{"formula": "AuAl8", "sg": "I4/mmm", "case": "-1.5% biaxial strain in the (100) plane", "xc": "DFT-r2SCAN", "volume [Å³/atom]": 15.6}
{"formula": "V₂Sn₃S₆Se₄", "sg": "P3m1", "case": "+3% uniaxial strain along [11-20], other dimensions held", "xc": "r²SCAN+D3(BJ)", "remark": "doubtful: the cells may differ in a second way, such as a distortion that only some of them made, so their differences needn't come from the stated change", "density of states within about 0.4 eV of the Fermi level [states/eV per atom]": 0.261}
{"formula": "TaAg₈", "sg": "I4/mmm", "case": "+1.6% biaxial strain in the (001) plane", "xc": "DFT-PBEsol", "volume [Å³/atom]": 16.8}
{"formula": "ordered Zr₀.₈Ti₀.₂N", "sg": "R3̄m", "xc": "WC", "volume [Å³/atom]": 11.4}
{"formula": "Nb6FeSb2", "sg": "P-62m", "xc": "DFT-PBEsol", "remark": "without LO-TO splitting", "top optical phonon [cm-1]": 256}
{"formula": "Cu₂Cr₃TaS₈", "sg": "R3̄m", "case": "spins 120° order", "xc": "HISS", "net moment [μB/atom]": 0.00}
{"formula": "Heusler Co2MnGa", "sg": "Fm-3m", "case": "+3.6% biaxial strain in the (001) plane, other dimensions held", "xc": "PBEsol+DMFT", "computed band gap [eV]": 0.00, "measured": "unstrained Co2MnGa (L2_1 full Heusler, Fm-3m): band gap 0 eV (metallic, no gap)"}
{"formula": "As₅P", "case": "free-standing 2D crystal, +3% biaxial strain in its plane", "xc": "MACE-MPA-0 (machine-learned potential)", "remark": "without LO-TO splitting", "top optical phonon [cm-1]": 288}
{"formula": "BaBi₂S₄", "sg": "Cmcm", "xc": "DFT-HSE06", "computed smallest direct gap [eV]": 1.514, "median energy of the optical transitions [eV]": 4.074}
{"formula": "PtNi₆AgAl₈", "sg": "Cmmm", "xc": "PET-OMat-S (machine-learned potential)", "volume [Å³/atom]": 12.9}
{"formula": "CdCr₂VO₆", "sg": "R3", "case": "+3% uniaxial strain along [11-20], other dimensions held", "xc": "DFT-r2SCAN", "net moment [μB/atom]": 0.70}
{"formula": "NbPt", "sg": "Pnma", "xc": "PET-OMat-S (machine-learned potential)", "lowest optical phonon at the zone centre (negative if imaginary) [cm⁻¹]": 36.47}
{"formula": "W₃Ru₄Ti", "sg": "I4/mmm", "xc": "HISS", "density of states within about 0.2 eV of the Fermi level [states/eV per atom]": 0.278, "shear modulus (Hill average) [GPa]": 145.1, "Young's modulus (Hill average) [GPa]": 378.8, "elastic constant C11 [GPa]": 496.0, "elastic constant C12 [GPa]": 264.1, "elastic constant C13 [GPa]": 219.3}
{"formula": "Ag₅FCl₄", "sg": "I4/mmm", "case": "+1.2% biaxial strain in the (001) plane", "xc": "DFT-r2SCAN", "volume [Å³/atom]": 21.6}
{"formula": "LaFeO₃", "sg": "Imma", "case": "+1.6% biaxial strain in the (001) plane", "xc": "DFT-PBEsol", "computed band gap [eV]": 0.00}
{"formula": "Ba₂PdTe", "sg": "R3̄m", "xc": "DFT (LDA)", "volume [Å³/atom]": 35.9}
{"formula": "BaMg₅Cd₂", "sg": "Immm", "xc": "MACE-MPA-0 (machine-learned potential)", "lowest optical phonon at the zone centre (negative if imaginary) [cm⁻¹]": 55.08}
{"formula": "Ti₂Ta₂CoAl₇", "sg": "Imm2", "case": "-0.5% biaxial strain in the (001) plane", "xc": "PBEsol+DMFT", "largest lasting moment of a d shell in the paramagnet [μB]": 0.382, "largest instantaneous moment of a d shell [μB]": 1.633, "mass enhancement of the quasiparticles": 1.268}
{"formula": "La₃Cu₃Sb₄", "sg": "I4̄3d", "case": "at 2 GPa", "xc": "DFT-PBEsol", "onset of strong absorption (10 per μm) [eV]": 1.108, "reflectance at 589 nm [%]": 54.49, "refractive index at 589 nm": 4.589, "extinction coefficient at 589 nm": 3.016, "refractive index at 193 nm": 1.236, "extinction coefficient at 193 nm": 2.213}
{"formula": "Cu₂CdHfSe₄", "sg": "I4̄2m", "case": "+0.5% uniaxial strain along [001]", "xc": "DFT-HSE06", "computed smallest direct gap [eV]": 2.123, "energy relative to the unstrained cell [meV/atom]": 0.044, "uniaxial stress, positive in tension [GPa]": 0.163}
{"formula": "IrSBr", "sg": "Pmmn", "xc": "DFT-PBEsol", "remark": "doubtful: it includes the strain energy of another functional's geometry", "energy of formation [eV/atom]": -0.45}
{"formula": "GaAlS₃", "sg": "Cmc2₁", "xc": "MACE-MPA-0+D3(BJ) (machine-learned potential)", "volume [Å³/atom]": 19.4}
{"formula": "Mn₄CdGaC₂", "sg": "P6̄m2", "xc": "MACE-MPA-0 (machine-learned potential)", "lowest optical phonon at the zone centre (negative if imaginary) [cm⁻¹]": 58.03}
{"formula": "ordered Ba₀.₅Sr₀.₅In₂O₄", "sg": "P1", "xc": "DFT (LDA)", "remark": "doubtful", "hole mass (harmonic mean over directions) [m_e]": 2.366}